Calculated properties

MnFe in Cmmm, orthorhombic, (010) biaxial strain, ε = -1.2% by PBEsol (remark: doubtful) -> longest distance from Mn to its first shell of neighbours 2.473 Å, strain normal to the (010) plane 1.168 %
TaWZrS6 in Cm, monoclinic by r²SCAN+D3(BJ) -> density of states within about 0.2 eV of the Fermi level 0.346 states/eV per atom
NaLiZnS2 in P3m1, trigonal by r²SCAN -> shear modulus (Hill average) 27.45 GPa, Young's modulus (Hill average) 68.32 GPa, Poisson's ratio (Hill average) 0.244, longitudinal speed of sound in a polycrystal 5.279 km/s, transverse speed of sound in a polycrystal 3.071 km/s, elastic Debye temperature 385.7 K
CrCo5 in P4/mmm, tetragonal by MEAM (force field) -> lowest optical phonon at the zone centre (negative if imaginary) 79.81 cm⁻¹
CaVSe3 in Pnma by PBEsol -> density of states within about 0.4 eV of the Fermi level 0.525 states/eV per atom, spin polarisation near the Fermi level 82.28 %, largest spin moment on one atom 1.226 μB
N-Nb2O5 in C2/m, -1.2% biaxial strain in the (001) plane by r²SCAN+D3(BJ)-ATM -> calculated smallest direct gap 2.673 eV; vs measured: unstrained Nb2O5 (orthorhombic, Pbam): band gap = 3.5 eV
Pd2Sn3Pb in Pn-3m by LDA (remark: doubtful: it includes the strain energy of another functional's geometry) -> formation energy -0.34 eV per atom
As4PbS8 in F-43m, at 4.5 GPa by r²SCAN -> lattice constant a 10.48 Å, density 4.403 g/cm³, mean distance to the nearest neighbour 2.441 Å, mean distance from the Pb site to its 4 nearest neighbours 2.447 Å
Zr3AlO in Cmcm, orthorhombic, (001) biaxial strain, ε = +1.5% by HSE06 -> density of states within about 0.2 eV of the Fermi level 0.411 states/eV per atom, energy relative to the unstrained cell 6.046 meV/atom, mean in-plane stress, positive in tension 3.704 GPa
LaMnIn5 in P4/mmm, tetragonal by WC -> density of states within about 0.2 eV of the Fermi level 0.631 states/eV per atom, spin polarisation near the Fermi level -28.99 %, largest spin moment on one atom 2.965 μB
Np in P4/nmm by WC -> calculated band gap 0.00 eV; vs measured: band gap = 0 eV (β, metallic, no gap)
Fe2Pt in Fd-3m, cubic, parallel spin alignment by LDA -> volume 11.9 Å³ per atom
Ti7W6O30 in P3, trigonal by r²SCAN+rVV10 -> volume 12.1 Å³ per atom
Sc3BiO in Pm-3m, on the lattice of Sc3InO by r²SCAN -> mean distance to the nearest neighbour 2.406 Å, mean distance from the Bi site to its 12 nearest neighbours 3.142 Å
Ge4Si7C in P3m1 by LDA -> calculated band gap 0.00 eV
FeGaI6 in Cm, monoclinic, under an applied pressure of 1 GPa by mTASK -> largest spin moment on one atom 3.918 μB
MnCu4Hg5 in P4/mmm, tetragonal, (001) biaxial strain, ε = -2.4% by MACE-MPA-0 (machine-learned potential) -> volume 17.2 Å³ per atom
Mg3Sn3Se2Te4 in C2/m, monoclinic, +1% [001] uniaxial strain by PBEsol -> energy relative to the unstrained cell 0.420 meV/atom, uniaxial stress, positive in tension 0.499 GPa
CaAl2Te4 in I422, tetragonal by PBEsol -> bulk modulus 31 GPa
half-Heusler TiCoAs in F-43m, cubic by LDA -> formation energy -0.97 eV per atom
V3GaC in Pm-3m, on the lattice of Ti3GaC by r²SCAN -> bulk modulus 85 GPa
33R-SiC in R3m, at 12 GPa by PBEsol -> volume 9.9 Å³ per atom; vs measured: SiC (P3m1) at ambient pressure: volume = 10.34 Å³/atom (diffraction)
FeGa5 in I4/mcm, tetragonal by PET-OMat-S (machine-learned potential) (remark: without LO-TO splitting) -> highest zone-center phonon 330 cm⁻¹
phenanthrene (C14H10), under an applied pressure of 1 GPa by HSE06+D3 -> calculated band gap 3.58 eV